[hybrid DFT (HSE06)] VSiSb (P4/nmm) (remark: doubtful: it includes the strain energy of another functional's geometry): formation energy from the elements = -0.4 eV per atom
[r²SCAN+D3(BJ)] Cu2ZnSnO4 (copper zinc tin oxide) (C2/m) (remark: doubtful): directional harmonic mean hole mass ⟨1/m_h*⟩⁻¹ = 2.691 mₑ
[hybrid DFT (HSE06)] Ni3ZnC (Pm-3m), +0.8% biaxial strain in the (001) plane: lowest optical phonon frequency at Γ (imaginary shown as negative) = 146.6 cm⁻¹
[DFT-PBEsol] BaHfF6 (R-3m) (remark: doubtful: two programs disagree under PBEsol): lowest optical phonon frequency at Γ (imaginary shown as negative) = -44.44 cm⁻¹
[DFT (LDA)] GaScIn2N4 (gallium scandium indium nitride) (Cm): calculated band gap = 1.1 eV
[DFT (LDA)] bromosilane (Cmc2_1), pressure: 4 GPa: mean atomic volume = 12 Å³/atom
[DFT (r2SCAN)] ZnBAlS4 (I-4): electron effective mass = 0.51 mₑ
[hybrid DFT (HSE06)] ThOsH6 (thorium osmium hydride) (R-3m), pressure: 6 GPa (remark: doubtful: the k-points may have missed a band edge, or a crossing of bands): calculated band gap = 3.2 eV
[vdW-DF3-opt2] Ba3AlO5 (barium aluminum oxide) (I4/mcm): mean density of states in a window of roughly ±0.4 eV centred on E_F = 0.837 states/eV per atom
[DFT (r2SCAN)] CuBiS2 (copper bismuth sulfide) (Pnma), pressure: 1.5 GPa: first-shell S bond distance (max.) = 2.562 Å, relative volume change = -2.485 %
[PET-OMAD-S (machine-learned potential)] Cs2Ca2AsSb (P4mm): elastic modulus C44 = 7.10 GPa, Poisson's ratio ν_H in the Hill approximation = 0.269, polycrystalline longitudinal sound velocity = 2.940 km/s, polycrystalline shear wave velocity = 1.654 km/s, Debye temperature from elastic constants = 162.0 K
[WC] β-gallium oxide (C2/m), biaxially strained by +2.4% in the (100) plane: calculated E_g (direct) = 2.080 eV [experiment: unstrained Ga2O3 (β, C2/m): smallest direct gap 4.9 eV (ARPES)]
[HISS] EuCa2Zn2 (Cmmm): lowest optical phonon frequency at Γ (imaginary shown as negative) = 57.75 cm⁻¹
[hybrid DFT (HSE06)] AuAgCl6 (gold silver chloride) (R-3), biaxially strained by -0.5% in the (0001) plane: calculated band gap = 1.6 eV
[DFT (LDA)] Zr2AlIn (I4/mmm): formation energy from the elements = -0.4 eV per atom
[hybrid DFT (HSE06)] Cd5SeTe4 (R3m), (0001) in-plane biaxial strain of -3%, no out-of-plane cell relaxation: average nearest-neighbour interatomic distance = 2.731 Å, minimum first-shell distance around Te = 2.769 Å, first-shell Te bond distance (max.) = 2.800 Å
[r²SCAN+D3(BJ)-ATM] Ti3Cu4 intermetallic (I4/mmm), biaxially strained by +2% in the (001) plane: mean density of states in a window of roughly ±0.2 eV centred on E_F = 0.400 states/eV per atom, spin polarization near the Fermi level = -7.14 %, maximum atom-resolved spin moment = 0.367 μB [experiment: unstrained Ti3Cu4 (I4/mmm): ordered moment 0.17 μB (single crystal, for Ti, 5 K, single-crystal neutron diffraction)]
[DFT (r2SCAN)] CsRbCaBrI3 (Imm2), on the lattice of CsRbCaClI3 (remark: without LO-TO splitting): highest Γ-point phonon frequency = 304 cm⁻¹
[DFT-PBEsol] In6BP4As3 (R3m) (remark: without LO-TO splitting): highest Γ-point phonon frequency = 616 cm⁻¹
[hybrid DFT (HSE06)] TiSi2C3 (P3m1): calculated E_g (direct) = 1.851 eV
[DFT-PBEsol] SrCoGa (P4/nmm): mean density of states in a window of roughly ±0.2 eV centred on E_F = 0.437 states/eV per atom, isotropic shear modulus μ (Hill approximation) = 25.60 GPa, Young's modulus E in the Hill approximation = 61.60 GPa, elastic modulus C11 = 119.0 GPa, elastic modulus C12 = 28.18 GPa, elastic modulus C13 = 20.42 GPa
[HISS+SOC] Zr8AgAuIn2 (C2/m), +3% biaxial strain in the (001) plane, other dimensions held: mean density of states in a window of roughly ±0.4 eV centred on E_F = 0.768 states/eV per atom, average in-plane stress (σ_xx + σ_yy)/2 (tensile > 0) = 5.135 GPa
[DFT (r2SCAN)] Mn5FeAl3 intermetallic (Fmm2) (remark: doubtful: a missing or small moment may come from starting with too little spin, or none): mean atomic volume = 11 Å³/atom
[DD-PBE0] molybdenum ditelluride (P-6m2): calculated band gap = 1.4 eV [experiment: MoTe2 (2H): band gap 1.0 eV (approximate value)]
[DFT-PBEsol] Ag2SiSe3 (Imm2): lowest optical phonon frequency at Γ (imaginary shown as negative) = 20.07 cm⁻¹
[DFT-PBEsol] ZrPdNiGe (zirconium palladium nickel germanide) (F-43m) (remark: doubtful: the cell is unstable against strain in DFT): elastic modulus C11 = 155.7 GPa, elastic modulus C12 = 177.9 GPa, elastic modulus C44 = -31.34 GPa
[DFT (LDA)] Cd2SiS4 (I-42m), +3% [100] uniaxial strain, lateral dimensions fixed: energy difference ΔE with respect to the unstrained lattice = 2.995 meV per atom, longitudinal stress in uniaxial tension (+) or compression (−) = 1.575 GPa
[HSE12] YZnGa (P63mc): bulk modulus = 78 GPa
[hybrid DFT (HSE06)] ScLa2Al2 intermetallic (Cmmm): mean density of states in a window of roughly ±0.2 eV centred on E_F = 0.648 states/eV per atom
[DFT (LDA)] IGZO (R3m), ε_[1-100] = +1.5%, uniaxial: mean atomic volume = 12 Å³/atom
[LC-ωPBE] Sn6STe5 (P-3m1), pressure: 1 GPa: calculated E_g (direct) = 3.606 eV
[DFT-PBEsol] Ag2Cu2Al7In (Fmm2): bulk modulus = 93 GPa